DFT results

Compound	Space group	System	Theory	Remark	Result	experiment
CuAu-ordered AsGa2Sb	P-4m2	+2.4% equibiaxial strain in (001)	DFT (PBEsol)	-	volume 26.4 Å³ per atom	-
CsLiO6Ta2	P4/mmm	same cell size and shape as RbLiTa2O6	HSE06@PBE	-	theoretical smallest direct gap 3.768 eV	-
tetragonal NbO4Y	-	-	PET-OMAD-S (machine-learned potential)	-	volume 12.1 Å³ per atom	NbO4Y (C2/c): volume = 12.36 Å³/atom (diffraction)
Re3Fe3Pt2	Amm2	-4.5% uniaxial strain along [001]	DFT (PBE)	-	net magnetic moment 0.40 μB per atom	-
FeNi2O4	Fd-3m	-0.75% biaxial strain in the (001) plane	DFT (PBEsol)	doubtful	density of states within about 0.4 eV of the Fermi level 0.752 states/eV per atom; energy relative to the unstrained cell 0.427 meV/atom; mean in-plane stress, positive in tension -0.950 GPa	-
GaN5Sc4	C2/m	-	DFT (PBEsol)	without LO-TO splitting	highest zone-center phonon frequency 619 cm⁻¹	-
AgCs2S4Ta	Fddd	-	PET-OMAD-S (machine-learned potential)	-	volume 31.5 Å³ per atom	volume = 32.40 Å³/atom (diffraction)
zincblende SZn	F-43m	-	PBE+D4	-	volume 19.6 Å³ per atom	volume = 19.84 Å³/atom (diffraction)
AlLuO8Ta2	P2	-	MACE-MPA-0 (machine-learned potential)	-	shear modulus (Hill average) 63.53 GPa; Young's modulus (Hill average) 170.7 GPa; Poisson's ratio (Hill average) 0.343; longitudinal speed of sound in a polycrystal 5.670 km/s; transverse speed of sound in a polycrystal 2.769 km/s; elastic Debye temperature 409.6 K	-
CeOPRu	P4/nmm	-	r2SCAN+rVV10	-	net magnetic moment 0.17 μB per atom	saturation moment per atom = 0.3 μB (tetragonal ZrCuSiAs type, single crystal, in a saturating field, in the basal plane, magnetization)
Al4Ni3Pt	P4/mmm	uniaxial strain ∥ [110]: -4.5%	DFT (PBEsol)	-	volume 12.2 Å³ per atom	-
BN	-	sheet, -1% biaxial strain in its plane	GFN1-xTB (tight binding)	without LO-TO splitting	highest zone-center phonon frequency 1315 cm⁻¹	-